Computed values

tetragonal barium metatantalate [P4/mmm] was studied in DFT (r2SCAN), where its length of lattice vector a equals 3.966 Å, its cell parameter along the c axis equals 8.085 Å, its ρ_calc equals 7.771 g/cm3 and its average nearest-neighbor distance equals 2.067 Å. Experimentally, BaTa2O6 (hexagonal, P6/mmm) has a density of 7.65 g/cm³ (experimental density).

LiAgAt2 [P3m1] was studied in hybrid DFT (HSE06), where its length of lattice vector a equals 4.767 Å, its cell parameter along the c axis equals 7.700 Å, its ρ_calc equals 5.860 g/cm3, its average nearest-neighbor distance equals 2.895 Å and its average distance between Ag and its 4 nearest neighbours equals 2.941 Å.

Within DFT (r2SCAN), tetragonal BInN2 [P-4m2] (under an applied pressure of 3 GPa) is found to have a length of lattice vector a of 2.919 Å, a cell parameter along the c axis of 4.646 Å, a ρ_calc of 6.446 g/cm3, an average nearest-neighbor distance of 1.776 Å, a shortest B–X distance (X in the first shell) of 1.666 Å and a d_max from B to its first coordination shell of 1.666 Å.

cubic Ni2Sc [Fd-3m] was studied in DFT (r2SCAN), where its length of lattice vector a equals 6.848 Å, its ρ_calc equals 6.715 g/cm3 and its average nearest-neighbor distance equals 2.560 Å. Experiment gives it a = 6.906 Å (diffraction).

triclinic CaO5PbZr [P-1] (ε_[100] = +1.2%, uniaxial) was studied in DFT (r2SCAN), where its length of lattice vector a equals 5.591 Å, its lattice parameter b equals 6.327 Å, its cell parameter along the c axis equals 7.593 Å, its ρ_calc equals 6.109 g/cm3, its average nearest-neighbor distance equals 2.115 Å and its shortest Pb–X distance (X in the first shell) equals 2.078 Å.

Within DFT-PBEsol, orthorhombic AuSb2Sn [Cmmm] (under an applied pressure of 0.5 GPa) is found to have a length of lattice vector a of 5.871 Å, a lattice parameter b of 8.227 Å, a cell parameter along the c axis of 4.149 Å, a ρ_calc of 9.267 g/cm3, an average nearest-neighbor distance of 2.806 Å and a shortest Au–X distance (X in the first shell) of 2.763 Å.

Within DFT (r2SCAN), monoclinic Al3AsPSb [Cm] (under an applied pressure of 1.5 GPa) is found to have a length of lattice vector a of 13.44 Å, a lattice parameter b of 4.054 Å, a cell parameter along the c axis of 5.729 Å, a ρ_calc of 3.628 g/cm3, an average nearest-neighbor distance of 2.424 Å and a shortest As–X distance (X in the first shell) of 2.446 Å.

Within hybrid DFT (HSE06), Li6YLuAs4 [C2/m] (+3% biaxial strain in the (100) plane) is found to have a length of lattice vector a of 15.27 Å, a lattice parameter b of 4.323 Å, a cell parameter along the c axis of 7.486 Å, a ρ_calc of 4.666 g/cm3, an average nearest-neighbor distance of 2.663 Å and a shortest As–X distance (X in the first shell) of 2.573 Å.

wurtzite cadmium monosulfide [P6_3mc] (ε_[11-20] = -1%, uniaxial) was studied in DFT (r2SCAN), where its length of lattice vector a equals 4.173 Å, its cell parameter along the c axis equals 6.789 Å, its ρ_calc equals 4.723 g/cm3, its average nearest-neighbor distance equals 2.544 Å, its shortest S–X distance (X in the first shell) equals 2.544 Å and its d_max from S to its first coordination shell equals 2.551 Å. Experiment gives unstrained CdS (hexagonal, P63mc) a = 4.136, c = 6.713 Å and a density of 4.82 g/cm³ (298 K).

Within DFT (r2SCAN), tetragonal IrTa [I4_1/amd] is found to have a length of lattice vector a of 3.897 Å, a cell parameter along the c axis of 8.385 Å, a ρ_calc of 19.46 g/cm3 and an average nearest-neighbor distance of 2.756 Å.

Within hybrid DFT (HSE06), ScGaAl2N4 [Cmmm] (+0.75% uniaxial strain along [100]) is found to have a length of lattice vector a of 5.983 Å, a lattice parameter b of 8.361 Å, a cell parameter along the c axis of 2.996 Å, a ρ_calc of 4.979 g/cm3, an average nearest-neighbor distance of 2.078 Å and a shortest Al–X distance (X in the first shell) of 2.091 Å.

Within DFT (r2SCAN), monoclinic Br3CdPZn2 [Pm] is found to have a length of lattice vector a of 6.902 Å, a lattice parameter b of 4.069 Å, a cell parameter along the c axis of 6.930 Å, a ρ_calc of 4.384 g/cm3, an average nearest-neighbor distance of 2.419 Å and a conventional unit-cell parameter β of 90.16 °.

tetragonal Ge3Ru2 was studied in DFT (r2SCAN), where its length of lattice vector a equals 5.737 Å, its cell parameter along the c axis equals 9.274 Å, its ρ_calc equals 9.141 g/cm3, its average nearest-neighbor distance equals 2.412 Å, its shortest Ru–X distance (X in the first shell) equals 2.388 Å and its d_max from Ru to its first coordination shell equals 2.712 Å. Experiment gives it a = 5.709 Å (tetragonal Ru2Si3 type, x-ray diffraction). Experiment gives Ge3Ru2 (orthorhombic Ge3Ru2 type, Pbcn) a density of 9.23 g/cm³ (X-ray density).

Within DFT (r2SCAN), tetragonal Mo2Nb2RhTa [I4mm] (under an applied pressure of 16 GPa) is found to have a length of lattice vector a of 4.462 Å, a cell parameter along the c axis of 18.66 Å, a ρ_calc of 11.83 g/cm3, an average nearest-neighbor distance of 2.697 Å, a shortest Nb–X distance (X in the first shell) of 2.677 Å and a d_max from Nb to its first coordination shell of 3.163 Å.

Within DFT (r2SCAN), Ga3B2As4Sb [R3m] is found to have a length of lattice vector a of 3.834 Å, a cell parameter along the c axis of 47.54 Å, a ρ_calc of 5.370 g/cm3 and an average nearest-neighbor distance of 2.266 Å.

Within DFT-PBEsol, trigonal CaP2Zn2 [P-3m1] is found to have a length of lattice vector a of 3.986 Å, a cell parameter along the c axis of 6.733 Å, a ρ_calc of 4.171 g/cm3, an average nearest-neighbor distance of 2.506 Å, a shortest Zn–X distance (X in the first shell) of 2.408 Å and a d_max from Zn to its first coordination shell of 2.503 Å. Experiment gives it a = 4.038, c = 6.836 Å (trigonal P-3m1 Zintl phase, powder X-ray diffraction refinement).